Ti4ZnInN2 (P-6m2), -1% uniaxial strain along [1-100] | HSE06 | volume: 13.5 Å³ per atom
Au1 Cu1 Rb2 Se2 (C2/m), -1% uniaxial strain parallel to [001] | SevenNet-0 (machine-learned potential) | volume: 34.8 Å³ per atom
Au3 In8 Ni1 (Pm-3m) | OFR2 | volume: 22.1 Å³ per atom
BaSiF6 (Fm-3m) | r2SCAN | volume: 20.0 Å³ per atom [expt.: BaSiF6 (R-3m): volume 13.08 Å³/atom (diffraction)]
MgPt3S8 (R-3m) | rVV10 | volume: 19.8 Å³ per atom
In1 La1 Sc1 Zn1 (F-43m) | MS-PBEl | volume: 25.1 Å³ per atom
zinc-blende indium nitride, +1.2% uniaxial strain parallel to [111] | LDA | volume: 15.2 Å³ per atom [expt.: unstrained InN (P63mc): volume 15.39 Å³/atom (diffraction)]
PbZnS2 (Pmn21) | r2SCAN | volume: 25.3 Å³ per atom
Si4 Ti3 W3 (Amm2) | PET-OMAD-S (machine-learned potential) | volume: 14.3 Å³ per atom
ordered BeZnTe0.5Se1.5 (Pm) | r2SCAN+SOC | volume: 21.2 Å³ per atom
Ta1 V4 Zr1 (F-43m) | WC | volume: 15.4 Å³ per atom
RaMg2SeS2 (Immm) | PBEsol | volume: 24.3 Å³ per atom
Ag2 Sn1 Te4 Zn1 (I-42m) | r2SCAN | volume: 32.2 Å³ per atom
Ir1 Nb5 (P2/m) | PBEsol | volume: 16.8 Å³ per atom
Cu4 Ni1 Ta1 (F-43m) | MS1 | volume: 12.1 Å³ per atom
perovskite potassium magnesium fluoride | HSE06 | volume: 12.8 Å³ per atom [expt.: volume 12.70 Å³/atom (diffraction)]